According to HSE06+D3, gamma-GaSe (+1.5% shear strain between [11-20] and [1-100]) has a calculated E$_{gap}$ of 1.90 eV. In experiments on unstrained GaSe (R3m), the band gap is 2.01 eV (295 K, photoluminescence peak).